rhombohedral Lu2Se2S in R-3m by rev-vdW-DF2 → cell volume per atom 25.4 Å³/atom
rock-salt thorium monoarsenide by DFT (r2SCAN) → cell volume per atom 27.2 Å³/atom [expt.: volume = 26.62 Å³/atom (diffraction)]
monoclinic AgInSe2O8 in C2/m by r²SCANh → cell volume per atom 14.6 Å³/atom
Hf5Zr2N2 in C2/m by DFT-PBEsol → cell volume per atom 17.7 Å³/atom
hexagonal tungsten dinitride in P6_422 by hybrid DFT (HSE06) → cell volume per atom 20.6 Å³/atom [expt.: WN2 (R-3m): volume = 13.18 Å³/atom (diffraction)]
orthorhombic IrYGe2 in Immm by DFT (r2SCAN) → cell volume per atom 18.9 Å³/atom
Ca6PbO8 in Fm-3m by DFT (r2SCAN) → cell volume per atom 14.7 Å³/atom
orthorhombic Pd2Y3Ge3 in Cmcm by DFT (r2SCAN) → cell volume per atom 20.4 Å³/atom